Simulation summary

| Crystal | Symmetry | Case | Theory | Result | observed |
|---|---|---|---|---|---|
| ordered Sn0.2Si0.8C | P3m1 | - | PBE+D3 | computed widest gap near the Fermi level 0.860 eV; computed gap between filled and empty levels 0.860 eV | - |
| BiSb3S2Te4 | Cm | - | HSE06 hybrid DFT | computed widest gap near the Fermi level 0.697 eV; computed gap between filled and empty levels 0.697 eV | - |
| ordered MgCl1.5Br0.5 | P3m1 | neutral Cl monovacancy (V_Cl) (site 3 of 3), supercell size: 24 atoms | PBE+D3(BJ) | computed widest gap near the Fermi level 2.221 eV; computed gap between filled and empty levels 0.346 eV | - |
| Zr3GeO8 | I-42m | neutral Zr vacancy (8-fold site), 24-atom cell | HSE06 hybrid DFT | computed widest gap near the Fermi level 3.858 eV; computed gap between filled and empty levels 0.173 eV; net spin moment of the cell 4 μB; largest spin moment on one atom 0.637 μB | - |
| Mg3SSe2 | Imm2 | - | HSE06 hybrid DFT | computed widest gap near the Fermi level 3.816 eV; computed gap between filled and empty levels 3.816 eV | - |
| lithium chloride (LiCl) | Immm | ε_biaxial = +1.6%, strain plane (110) | HSE06@PBE | computed widest gap near the Fermi level 7.647 eV; computed gap between filled and empty levels 7.647 eV | unstrained LiCl (rock-salt, Fm-3m): band gap = 9.5 eV (approximate) |
| Cd3Zn3S4Se2 | P3m1 | - | DFT (PBEsol) | computed widest gap near the Fermi level 0.763 eV; computed gap between filled and empty levels 0.763 eV | - |
| boron nitride (BN) | P-6m2 | - | DFT-LDA | computed widest gap near the Fermi level 4.190 eV; computed gap between filled and empty levels 4.190 eV | optical gap = 6.04 eV (deep-UV cryogenic micro-photoluminescence of the exciton) |
| H2MnO2 | C2/m | neutral interstitial H (H_i), supercell size: 30 atoms | rev-vdW-DF2 | computed widest gap near the Fermi level 0.468 eV; computed gap between filled and empty levels 0.000 eV | - |
| Ge2SiC3 | Cm | neutral antisite Si on the C sublattice (Si_C) (site 3 of 3), supercell size: 36 atoms | PBE+D3(BJ) | computed widest gap near the Fermi level 0.208 eV; computed gap between filled and empty levels 0.208 eV | - |
| ilmenite-type zinc metagermanate | - | - | RPBE | computed widest gap near the Fermi level 2.314 eV; computed gap between filled and empty levels 2.314 eV | - |
| ordered Mg0.5CdZn0.5SO | Amm2 | - | HSE06+D3(BJ) | computed widest gap near the Fermi level 2.282 eV; computed gap between filled and empty levels 2.282 eV | - |